Formula  Symmetry  expt.  Method  Remark  Result
MgCa5  P4/mmm, tetragonal  -  r2SCAN  metallic, and in good metals electrons carry most of the heat  electronic heat conductivity λe at 300 K by the Wiedemann–Franz–Lorenz law 60 W/(m K); B/G ratio 1.94; longitudinal speed of sound 4.61 km s⁻¹; S-wave velocity VS 2.55 km s⁻¹; mean sound velocity vm 2.84 km s⁻¹; θ_Debye 248 K; κ_min 0.47 W/(m K)
SnGaZn2Ba  I4mm, tetragonal  -  r2SCAN  metallic, and in good metals electrons carry most of the heat  electronic heat conductivity λe at 300 K by the Wiedemann–Franz–Lorenz law 26 W/(m K); B/G ratio 1.79; longitudinal speed of sound 3.73 km s⁻¹; S-wave velocity VS 2.11 km s⁻¹; mean sound velocity vm 2.35 km s⁻¹; θ_Debye 243 K; κ_min 0.53 W/(m K)
Ta2NbIr  Fm-3m  -  r2SCAN  metallic, and in good metals electrons carry most of the heat  electronic heat conductivity λe at 300 K by the Wiedemann–Franz–Lorenz law 51 W/(m K); B/G ratio 2.16; longitudinal speed of sound 5.00 km s⁻¹; S-wave velocity VS 2.67 km s⁻¹; mean sound velocity vm 2.99 km s⁻¹; θ_Debye 348 K; κ_min 0.88 W/(m K)
Dy3Cu4Ge4  Immm  -  r2SCAN  metallic, and in good metals electrons carry most of the heat  electronic heat conductivity λe at 300 K by the Wiedemann–Franz–Lorenz law 35 W/(m K); B/G ratio 1.45; longitudinal speed of sound 4.83 km s⁻¹; S-wave velocity VS 2.89 km s⁻¹; mean sound velocity vm 3.20 km s⁻¹; θ_Debye 368 K; κ_min 0.88 W/(m K)
GaRh7  Fm-3m, cubic  -  r2SCAN  metallic, and in good metals electrons carry most of the heat  electronic heat conductivity λe at 300 K by the Wiedemann–Franz–Lorenz law 91 W/(m K); B/G ratio 1.97; longitudinal speed of sound 6.07 km s⁻¹; S-wave velocity VS 3.34 km s⁻¹; mean sound velocity vm 3.72 km s⁻¹; θ_Debye 463 K; κ_min 1.2 W/(m K)
Sn2Rh3Y  P6mm, hexagonal  -  r2SCAN  metallic, and in good metals electrons carry most of the heat  electronic contribution to the thermal conductivity (WF law, PBEsol, 300 K) 74 W/(m K); B/G ratio 1.92; longitudinal speed of sound 5.03 km s⁻¹; S-wave velocity VS 2.79 km s⁻¹; mean sound velocity vm 3.10 km s⁻¹; θ_Debye 343 K; κ_min 0.81 W/(m K)
BaCaAg4  P6/mmm  -  r2SCAN  metallic, and in good metals electrons carry most of the heat  electronic heat conductivity λe at 300 K by the Wiedemann–Franz–Lorenz law 53 W/(m K); B/G ratio 2.50; longitudinal speed of sound 3.23 km s⁻¹; S-wave velocity VS 1.65 km s⁻¹; mean sound velocity vm 1.85 km s⁻¹; θ_Debye 185 K; κ_min 0.41 W/(m K)
ZrHf2C3  P-3m1, trigonal  -  r2SCAN  metallic, and in good metals electrons carry most of the heat  electronic heat conductivity λe at 300 K by the Wiedemann–Franz–Lorenz law 51 W/(m K); B/G ratio 1.29; longitudinal speed of sound 6.80 km s⁻¹; S-wave velocity VS 4.20 km s⁻¹; mean sound velocity vm 4.64 km s⁻¹; θ_Debye 592 K; κ_min 1.6 W/(m K)
CuNiLaCa  Amm2, orthorhombic  -  r2SCAN  metallic, and in good metals electrons carry most of the heat  electronic heat conductivity λe at 300 K by the Wiedemann–Franz–Lorenz law 15 W/(m K); B/G ratio 2.66; longitudinal speed of sound 3.61 km s⁻¹; S-wave velocity VS 1.81 km s⁻¹; mean sound velocity vm 2.03 km s⁻¹; θ_Debye 211 K; κ_min 0.49 W/(m K)
La2CuAl7  P4mm  -  r2SCAN  metallic, and in good metals electrons carry most of the heat  electronic heat conductivity λe at 300 K by the Wiedemann–Franz–Lorenz law 21 W/(m K); B/G ratio 1.55; longitudinal speed of sound 5.84 km s⁻¹; S-wave velocity VS 3.44 km s⁻¹; mean sound velocity vm 3.82 km s⁻¹; θ_Debye 416 K; κ_min 0.95 W/(m K)
ordered Mg0.5Zn0.5Zr2  P4/mmm, tetragonal  -  r2SCAN  metallic, and in good metals electrons carry most of the heat  electronic heat conductivity λe at 300 K by the Wiedemann–Franz–Lorenz law 11 W/(m K); B/G ratio 2.21; longitudinal speed of sound 4.68 km s⁻¹; S-wave velocity VS 2.49 km s⁻¹; mean sound velocity vm 2.78 km s⁻¹; θ_Debye 296 K; κ_min 0.69 W/(m K)
Zr3Al4C6  R-3m  -  r2SCAN  metallic, and in good metals electrons carry most of the heat  electronic heat conductivity λe at 300 K by the Wiedemann–Franz–Lorenz law 20 W/(m K); B/G ratio 1.39; longitudinal speed of sound 9.06 km s⁻¹; S-wave velocity VS 5.49 km s⁻¹; mean sound velocity vm 6.07 km s⁻¹; θ_Debye 785 K; κ_min 2.1 W/(m K)
TiVC2  R-3m  -  r2SCAN  metallic, and in good metals electrons carry most of the heat  electronic heat conductivity λe at 300 K by the Wiedemann–Franz–Lorenz law 26 W/(m K); B/G ratio 1.35; longitudinal speed of sound 10.4 km s⁻¹; S-wave velocity VS 6.35 km s⁻¹; mean sound velocity vm 7.01 km s⁻¹; θ_Debye 987 K; κ_min 2.9 W/(m K)
HfZrGa2  Amm2  -  r2SCAN  metallic, and in good metals electrons carry most of the heat  electronic heat conductivity λe at 300 K by the Wiedemann–Franz–Lorenz law 31 W/(m K); B/G ratio 1.59; longitudinal speed of sound 5.10 km s⁻¹; S-wave velocity VS 2.99 km s⁻¹; mean sound velocity vm 3.31 km s⁻¹; θ_Debye 370 K; κ_min 0.87 W/(m K)
Y3ZnAl3Si2  P-62m  -  r2SCAN  metallic, and in good metals electrons carry most of the heat  electronic heat conductivity λe at 300 K by the Wiedemann–Franz–Lorenz law 16 W/(m K); B/G ratio 1.58; longitudinal speed of sound 6.08 km s⁻¹; S-wave velocity VS 3.56 km s⁻¹; mean sound velocity vm 3.95 km s⁻¹; θ_Debye 436 K; κ_min 1.0 W/(m K)
AlZnIr2  P4/mmm, tetragonal  -  r2SCAN  metallic, and in good metals electrons carry most of the heat  electronic heat conductivity λe at 300 K by the Wiedemann–Franz–Lorenz law 250 W/(m K); B/G ratio 1.97; longitudinal speed of sound 5.26 km s⁻¹; S-wave velocity VS 2.89 km s⁻¹; mean sound velocity vm 3.23 km s⁻¹; θ_Debye 404 K; κ_min 1.1 W/(m K)
Ga2Zr4S  C2/m, monoclinic  -  r2SCAN  metallic, and in good metals electrons carry most of the heat  electronic heat conductivity λe at 300 K by the Wiedemann–Franz–Lorenz law 16 W/(m K); B/G ratio 2.15; longitudinal speed of sound 5.53 km s⁻¹; S-wave velocity VS 2.97 km s⁻¹; mean sound velocity vm 3.31 km s⁻¹; θ_Debye 366 K; κ_min 0.88 W/(m K)
ZrSc3N4  Cmmm, orthorhombic  -  r2SCAN  metallic, and in good metals electrons carry most of the heat  electronic heat conductivity λe at 300 K by the Wiedemann–Franz–Lorenz law 66 W/(m K); B/G ratio 1.29; longitudinal speed of sound 9.51 km s⁻¹; S-wave velocity VS 5.87 km s⁻¹; mean sound velocity vm 6.47 km s⁻¹; θ_Debye 853 K; κ_min 2.3 W/(m K)
Ni2W  Immm, orthorhombic  -  r2SCAN  metallic, and in good metals electrons carry most of the heat  electronic heat conductivity λe at 300 K by the Wiedemann–Franz–Lorenz law 48 W/(m K); B/G ratio 2.46; longitudinal speed of sound 5.57 km s⁻¹; S-wave velocity VS 2.86 km s⁻¹; mean sound velocity vm 3.20 km s⁻¹; θ_Debye 415 K; κ_min 1.2 W/(m K)
NiWP  P-62m, hexagonal  -  r2SCAN  metallic, and in good metals electrons carry most of the heat  electronic heat conductivity λe at 300 K by the Wiedemann–Franz–Lorenz law 7.1 W/(m K); B/G ratio 2.95; longitudinal speed of sound 5.63 km s⁻¹; S-wave velocity VS 2.72 km s⁻¹; mean sound velocity vm 3.06 km s⁻¹; θ_Debye 396 K; κ_min 1.2 W/(m K)
MoNb3  Fm-3m, cubic  MoNb3 (alloy, Im-3m): Debye temperature = 305 K (calorimetric, low-temperature specific heat)  r2SCAN  metallic, and in good metals electrons carry most of the heat  electronic heat conductivity λe at 300 K by the Wiedemann–Franz–Lorenz law 64 W/(m K); B/G ratio 7.00; longitudinal speed of sound 5.11 km s⁻¹; S-wave velocity VS 1.77 km s⁻¹; mean sound velocity vm 2.01 km s⁻¹; θ_Debye 232 K; κ_min 0.72 W/(m K)
SnInAg  Ima2, orthorhombic  -  r2SCAN  metallic, and in good metals electrons carry most of the heat  electronic heat conductivity λe at 300 K by the Wiedemann–Franz–Lorenz law 32 W/(m K); B/G ratio 4.00; longitudinal speed of sound 3.16 km s⁻¹; S-wave velocity VS 1.37 km s⁻¹; mean sound velocity vm 1.55 km s⁻¹; θ_Debye 162 K; κ_min 0.41 W/(m K)
GaCuPt6  Fm-3m, cubic  -  r2SCAN  metallic, and in good metals electrons carry most of the heat  electronic heat conductivity λe at 300 K by the Wiedemann–Franz–Lorenz law 21 W/(m K); B/G ratio 3.51; longitudinal speed of sound 4.26 km s⁻¹; S-wave velocity VS 1.94 km s⁻¹; mean sound velocity vm 2.18 km s⁻¹; θ_Debye 265 K; κ_min 0.75 W/(m K)
Ga7Ni3  Im-3m, cubic  -  r2SCAN  metallic, and in good metals electrons carry most of the heat  electronic heat conductivity λe at 300 K by the Wiedemann–Franz–Lorenz law 48 W/(m K); B/G ratio 1.86; longitudinal speed of sound 5.18 km s⁻¹; S-wave velocity VS 2.90 km s⁻¹; mean sound velocity vm 3.23 km s⁻¹; θ_Debye 393 K; κ_min 1.0 W/(m K)
RhPdZnAl  P4mm  -  r2SCAN  metallic, and in good metals electrons carry most of the heat  electronic heat conductivity λe at 300 K by the Wiedemann–Franz–Lorenz law 110 W/(m K); B/G ratio 2.51; longitudinal speed of sound 5.54 km s⁻¹; S-wave velocity VS 2.82 km s⁻¹; mean sound velocity vm 3.17 km s⁻¹; θ_Debye 395 K; κ_min 1.1 W/(m K)
ScAgGaSn  Pmmm  -  r2SCAN  metallic, and in good metals electrons carry most of the heat  electronic heat conductivity λe at 300 K by the Wiedemann–Franz–Lorenz law 49 W/(m K); B/G ratio 2.08; longitudinal speed of sound 4.34 km s⁻¹; S-wave velocity VS 2.35 km s⁻¹; mean sound velocity vm 2.62 km s⁻¹; θ_Debye 290 K; κ_min 0.70 W/(m K)
GeAsTe3  P21/m  -  r²SCAN+rVV10  metallic, and in good metals electrons carry most of the heat  electronic part of the thermal conductivity (WF law, r2SCAN, 300 K) 5.2 W/(m K); B/G ratio 2.16; longitudinal speed of sound 2.97 km s⁻¹; S-wave velocity VS 1.59 km s⁻¹; mean sound velocity vm 1.77 km s⁻¹; θ_Debye 173 K; κ_min 0.37 W/(m K)
Ir5ZrP  P4/mmm, tetragonal  -  r2SCAN  metallic, and in good metals electrons carry most of the heat  electronic contribution to the thermal conductivity (WF law, PBEsol, 300 K) 59 W/(m K); B/G ratio 2.02; longitudinal speed of sound 5.31 km s⁻¹; S-wave velocity VS 2.90 km s⁻¹; mean sound velocity vm 3.24 km s⁻¹; θ_Debye 390 K; κ_min 1.0 W/(m K)
PdNdP  P63/mmc, hexagonal  -  r2SCAN  metallic, and in good metals electrons carry most of the heat  electronic heat conductivity λe at 300 K by the Wiedemann–Franz–Lorenz law 17 W/(m K); B/G ratio 2.26; longitudinal speed of sound 4.91 km s⁻¹; S-wave velocity VS 2.59 km s⁻¹; mean sound velocity vm 2.90 km s⁻¹; θ_Debye 316 K; κ_min 0.76 W/(m K)
InTe  Fm-3m, cubic  InTe (I4/mcm): Debye temperature = 169 K (single crystal, calorimetric, T^3 term of the specific heat)  r²SCAN+rVV10  metallic, and in good metals electrons carry most of the heat  electronic part of the thermal conductivity (WF law, r2SCAN, 300 K) 30 W/(m K); B/G ratio 3.18; longitudinal speed of sound 3.22 km s⁻¹; S-wave velocity VS 1.51 km s⁻¹; mean sound velocity vm 1.70 km s⁻¹; θ_Debye 164 K; κ_min 0.36 W/(m K)
Au2La  P6/mmm, hexagonal  -  r2SCAN  metallic, and in good metals electrons carry most of the heat  electronic heat conductivity λe at 300 K by the Wiedemann–Franz–Lorenz law 23 W/(m K); B/G ratio 5.47; longitudinal speed of sound 2.93 km s⁻¹; S-wave velocity VS 1.12 km s⁻¹; mean sound velocity vm 1.27 km s⁻¹; θ_Debye 131 K; κ_min 0.34 W/(m K)
Al3RhNi2  P4/mmm, tetragonal  -  r2SCAN  metallic, and in good metals electrons carry most of the heat  electronic heat conductivity λe at 300 K by the Wiedemann–Franz–Lorenz law 87 W/(m K); B/G ratio 2.04; longitudinal speed of sound 6.78 km s⁻¹; S-wave velocity VS 3.69 km s⁻¹; mean sound velocity vm 4.12 km s⁻¹; θ_Debye 532 K; κ_min 1.5 W/(m K)